tetragonal Mg$_{2}$CuAu$_{4}$ (#139) | optB86b-vdW (remark: doubtful) | electronic density of states near the Fermi level (within about 0.2 eV) 0.339 states/eV per atom
hexagonal La$_{2}$GaSn$_{2}$Ge (#187) | HSEsol+SOC | electronic density of states near the Fermi level (within about 0.2 eV) 0.416 states/eV per atom
InSnSb (P63mc), +2.4% uniaxial strain along [0001] | r2SCAN | electronic density of states near the Fermi level (within about 0.2 eV) 0.396 states/eV per atom | total energy per atom referenced to zero strain 2.247 meV per atom | σ$_{uniaxial}$ (tensile > 0) 0.934 GPa
tetragonal CdIn$_{5}$ (#123) | vdW-DF3-opt2 | electronic density of states near the Fermi level (within about 0.2 eV) 0.475 states/eV per atom
cubic Mg$_{2}$Sc$_{6}$C (#225) | r2SCAN | electronic density of states near the Fermi level (within about 0.2 eV) 0.989 states/eV per atom | Hill shear modulus 32.49 GPa | Hill-averaged Young's modulus 83.16 GPa | second-order elastic constant C$_{11}$ 79.03 GPa | second-order elastic constant C$_{12}$ 54.96 GPa | second-order elastic constant C$_{44}$ 61.50 GPa
tetragonal SrMgPdGe$_{2}$ (#119) | TM | electronic density of states near the Fermi level (within about 0.2 eV) 0.336 states/eV per atom
D03 Fe$_{3}$Ge, +1% biaxial strain parallel to (110) | WC | electronic density of states near the Fermi level (within about 0.2 eV) 0.874 states/eV per atom | mean magnitude of the group velocity on the Fermi surface 2.953 10⁵ m/s | spin polarisation of the electronic states near the Fermi level -19.00 % | maximum local spin moment 2.561 μB [lab value: unstrained Fe3Ge (Pm-3m): ordered moment = 2.2 μB (for Fe, by magnetisation measurements)]
AlCoMoNi (Pmmm) | WC | electronic density of states near the Fermi level (within about 0.2 eV) 1.180 states/eV per atom | mean magnitude of the group velocity on the Fermi surface 2.431 10⁵ m/s | spin polarisation of the electronic states near the Fermi level 16.28 % | maximum local spin moment 0.752 μB
cubic TiTaWAl (#216) | SCAN+rVV10 (remark: doubtful: the average over energy may be far from the value at the Fermi level itself, and can even change the other way) | electronic density of states near the Fermi level (within about 0.2 eV) 0.363 states/eV per atom
rhombohedral Nb$_{2}$Cr$_{3}$Mo (#166), +1% biaxial strain parallel to (0001), zero out-of-plane strain | MN15-L | electronic density of states near the Fermi level (within about 0.2 eV) 1.159 states/eV per atom
VW3 (Immm) | HSEsol+SOC | electronic density of states near the Fermi level (within about 0.2 eV) 0.285 states/eV per atom | mean magnitude of the group velocity on the Fermi surface 8.122 10⁵ m/s
trigonal TaWS$_{2}$Se$_{2}$ (#156), +3% biaxial strain parallel to (0001) | LAK | electronic density of states near the Fermi level (within about 0.2 eV) 0.430 states/eV per atom